DFT results

| Crystal | Symmetry | Case | measured | Theory | Remark | Highest Γ-point phonon frequency [1/cm] |
|---|---|---|---|---|---|---|
| F | Fmmm | - | - | LDA | without LO-TO splitting | 914 |
| hexagonal MgOSrTe | No. 186 | - | - | r2SCAN | without LO-TO splitting | 650 |
| tetragonal MgS | No. 136 | - | MgS (Fm-3m): highest zone-centre phonon 240 cm⁻¹ (infrared spectroscopy) | LDA | without LO-TO splitting | 377 |
| rhombohedral CsO3RbSn2 | No. 166 | -2.4% biaxial strain in the (10-10) plane, other dimensions held | - | r2SCAN | without LO-TO splitting | 714 |
| tetragonal SiTi3Zn2 | No. 123 | - | - | HSEsol | without LO-TO splitting | 377 |
| orthorhombic AuInPd | No. 74 | - | - | HSE06 | without LO-TO splitting | 210 |
| monoclinic CaO8P2Sn | No. 12 | - | - | HSE06 | without LO-TO splitting | 1239 |
| Al3PSb2 | Imm2 | +1.5% biaxial strain in the (001) plane | - | PBEsol | without LO-TO splitting | 404 |
| tetragonal Ag2CoO4Si | No. 121 | - | - | SevenNet-0 (machine-learned potential) | without LO-TO splitting | 776 |
| orthorhombic AlCuTiZn | No. 47 | - | - | PBEsol | without LO-TO splitting | 369 |
| Y3Fe2Mg | P4/mmm | - | - | PBEsol | without LO-TO splitting | 212 |
| orthorhombic La2MgY | No. 47 | - | - | PBEsol | without LO-TO splitting | 194 |
| orthorhombic Ca2LaSe3 | No. 71 | - | - | rVV10 | without LO-TO splitting | 190 |
| tetragonal Ag2Au2SbSn | No. 99 | - | - | PBEsol | without LO-TO splitting | 145 |
| hexagonal CuLuSi | No. 186 | +3% biaxial strain in the (0001) plane | - | PET-OMat-S (machine-learned potential) | without LO-TO splitting | 290 |
| trigonal FeNiRe | No. 156 | - | - | PET-OMat-S (machine-learned potential) | not the ground state; without LO-TO splitting | 253 |
| cubic PtSb2 | No. 225 | - | PtSb2 (Pa-3): highest zone-centre phonon 202 cm⁻¹ (single crystal, 295 K, far-infrared reflectivity) | r2SCAN | without LO-TO splitting | 130 |
| Co2RhNi3Sc6 | Immm | - | - | r2SCAN | without LO-TO splitting | 293 |
| rhombohedral Ag2Cl6Ti | No. 148 | - | - | PBEsol | without LO-TO splitting | 317 |
| TiV5Sn2 | P-4m2 | - | - | PBEsol | without LO-TO splitting | 275 |
| orthorhombic BrIS2Y2 | No. 25 | on the lattice of Sc2S2BrI | - | r2SCAN+D3(BJ) | without LO-TO splitting | 404 |
| rhombohedral As2Ba4BrI | No. 166 | - | - | LDA | without LO-TO splitting | 172 |
| hexagonal NiSnZr | No. 186 | - | - | PBEsol | without LO-TO splitting | 232 |
| NbCoSi | F-43m | - | - | r2SCAN | without LO-TO splitting | 336 |